CeGaSi₂ (P-3m1, No. 164) by DFT (PBEsol) => base-10 logarithm of the Kondo temperature in K 2.4, probability of the Ce 4f⁰ configuration (Kondo model) 7 %, mean 4f hybridization function Δ(E) between E_F − 3 eV and E_F 85 meV
C15 CaNi₂ (Fd-3m, No. 227), compare: elements by RPBE => DFT-RPBE band gap energy E_g 0.00 eV [lab value: band gap = 0 eV (a metal, no gap)]
NaMn₂AsS (Amm2, No. 38) by r2SCAN meta-GGA => ρ 3.73 g/cm³, E_hull (compound itself excluded from the hull) 3 meV/atom, cohesive energy 3.53 eV atom⁻¹
Li₂EuSiO₄ (I-42m, No. 121) by DFT (PBE) => calculated energy band gap 0.56 eV
KAgCrO4 (Imma) by r2SCAN+U => net magnetic moment μ 0.00 μ_B/atom
MnCuSb₂ (P-3m1, No. 164) by r2SCAN meta-GGA => net magnetic moment μ 0.00 μ_B/atom
Mn₃Br₅ (Pm, No. 6) by PBE+U => calculated minimum vertical gap between the valence and conduction bands 1.57 eV
K3Ni4Cr2F18 (C2) by r2SCAN+U+rVV10 => volume per atom 14.6 Å³ per atom